Simulation summary

cubic strontium hafnate, P = 5 GPa / HSEsol / calculated lowest direct bandgap 5.553 eV [experiment: SrHfO3 (Pnma): band gap = 6.1 eV (film, spectroscopic ellipsometry)]
ReO3-type tungsten(VI) oxide, -3% strain along the [110] axis, no transverse cell relaxation / PET-OMAD-S (machine-learned potential) (remark: without LO-TO splitting) / highest Γ-point phonon frequency 670 1/cm
anhydrite (calcium sulfate) (Cmcm, orthorhombic), -0.5% isotropic strain within the (100) plane / PBEsol / average volume per atom 12.5 Å³/atom [experiment: unstrained CaSO4 (Cmcm): volume = 12.71 Å³/atom (diffraction)]
Ba2FeNbO6 (Pmm2) / PBEsol / net magnetic moment μ 0.43 Bohr magnetons per atom
PtNiAl3 (P3m1), at 8 GPa / r2SCAN / lattice constant a 4.043 angstrom / c-axis lattice parameter 4.977 angstrom / density 7.889 g/cm^3 / mean nearest-neighbour distance 2.429 angstrom / shortest Pt–X distance (X in the first shell) 2.460 angstrom / d_max from Pt to its first coordination shell 2.800 angstrom
rutile tungsten dioxide / PBEsol (remark: doubtful) / DOS within ~0.4 eV of EF 0.266 states/eV per atom
ordered Mg0.25Zn0.75Se (R3m, rhombohedral) / PBEsol / me* 0.11 m_0
WTiMo2Te8 (Cm, monoclinic), +1% isotropic strain within the (100) plane / rev-vdW-DF2 / d_max from W to its first coordination shell 2.749 angstrom / strain along the (100) plane normal -0.882 %
KScHf2O6 (Amm2, orthorhombic), P = 5 GPa / PBE / d_max from K to its first coordination shell 3.590 angstrom / dilatation ΔV/V -3.389 %
La2RuAlO6 (I4/m, tetragonal) / MACE-MPA-0 (machine-learned potential) / lowest optical phonon frequency at Γ (imaginary shown as negative) -96.39 1/cm
SnGeSi4O12 (C2, monoclinic), -0.8% isotropic strain within the (001) plane / MS2 / calculated lowest direct bandgap 4.145 eV
cubic HfO2 (Fm-3m) / LDA (remark: doubtful: it includes the strain energy of another functional's geometry) / enthalpy of formation -3.93 eV atom⁻¹ [experiment: HfO2 (monoclinic, P21/c): formation enthalpy = -1113 kJ/mol (298 K)]
HfZrCuAl (F-43m, cubic) / PBEsol / average volume per atom 17.7 Å³/atom
NiSnTa2O8 (C2/m, monoclinic) / LDA / max. atomic spin moment ms 1.515 μB
In6PAs3Sb2 (P3m1, trigonal), -2.4% isotropic strain within the (0001) plane / PBE / average volume per atom 24.6 Å³/atom
arsenic tritelluride, two-dimensional crystal / r2SCAN (remark: without LO-TO splitting) / highest Γ-point phonon frequency 212 1/cm
SrBaNb2O6 (Fm-3m, cubic) / PBE / average volume per atom 13.7 Å³/atom
CoTe (P63/mmc), +1.5% biaxial strain in the (0001) plane, other dimensions held / PBE / DOS(EF) 0.904 states/eV per atom / energy difference ΔE with respect to the unstrained lattice 6.562 meV/atom / average in-plane normal stress (+ tensile, − compressive) 3.760 GPa
NiInSn2 (P-6m2, hexagonal) / MACE-MPA-0 (machine-learned potential) / second-order elastic constant C44 21.95 GPa / Poisson's ratio νH in the Hill approximation 0.359 / speed of sound (longitudinal, polycrystalline) 3.267 km/s / polycrystalline transverse sound velocity 1.533 km/s / Debye temperature (elastic) 180.6 K
delta-gallium selenide (P63mc, hexagonal), +0.5% uniaxial strain parallel to [11-20] / r2SCAN / orientationally averaged effective hole mass (harmonic average) 0.305 m_0 [experiment: GaSe (P63mc): hole mass = 1.17 m_e (film, 3 layers, in the basal plane, room-temperature ARPES)]
Ga6N5P (P3m1) / PBEsol / lowest optical phonon frequency at Γ (imaginary shown as negative) 56.60 1/cm
BiSb3Se2Te4, two-dimensional crystal, +1% uniaxial strain along the shortest lattice vector / PET-MAD-S 1.6 (machine-learned potential) / energy difference ΔE with respect to the unstrained lattice 0.494 meV/atom / uniaxial membrane stress (negative in compression) 0.508 N/m
WCrO6 (P4mm) / PET-OMAD-S (machine-learned potential) / average volume per atom 13.2 Å³/atom
Cs3As5O9 (P31m) / PBEsol (remark: without LO-TO splitting) / highest Γ-point phonon frequency 826 1/cm
CoAuNi2Si4 (Pm) / GFN1-xTB (tight binding) (remark: doubtful: it relaxed to a cell whose proportions differ from the given one's by over 8%) / polycrystalline shear modulus in the Voigt-Reuss-Hill approximation 26.96 GPa / Young's modulus (Voigt–Reuss–Hill average) 74.66 GPa / Poisson's ratio νH in the Hill approximation 0.385 / speed of sound (longitudinal, polycrystalline) 4.506 km/s / polycrystalline transverse sound velocity 1.951 km/s / Debye temperature (elastic) 270.8 K
NaCl-type lanthanum monotelluride / r2SCAN / enthalpy of formation -1.84 eV atom⁻¹ [experiment: formation enthalpy = -279.2 kJ/mol, or -1.447 eV/atom (298 K, Knudsen effusion mass spectrometry)]
GeSi2O6 (C2, monoclinic) / PET-OMat-S (machine-learned potential) / average volume per atom 13.6 Å³/atom
Mo4S5SeTe2 (P3m1, trigonal), P = 4 GPa / rev-vdW-DF2 (remark: doubtful) / DOS within ~0.4 eV of EF 0.116 states/eV per atom
calcite-type cobalt carbonate, moments aligned ferromagnetically / TPSS (remark: doubtful: it includes the strain energy of another functional's geometry) / enthalpy of formation -1.13 eV atom⁻¹ [experiment: CoCO3 (R-3c): formation enthalpy = -713 kJ/mol (298 K)]
CdZn2SeTe2 (Cm, monoclinic), keeping the CdZn2STe2 lattice / MACE-MPA-0 (machine-learned potential) / lowest optical phonon frequency at Γ (imaginary shown as negative) 40.40 1/cm
In2AlAs2Sb (Imm2, orthorhombic), +1% uniaxial strain parallel to [001] / LDA (remark: without LO-TO splitting) / highest Γ-point phonon frequency 333 1/cm
NbMo2S4TeSe, two-dimensional crystal / PBEsol / DOS within ~0.2 eV of EF 0.396 states/eV per atom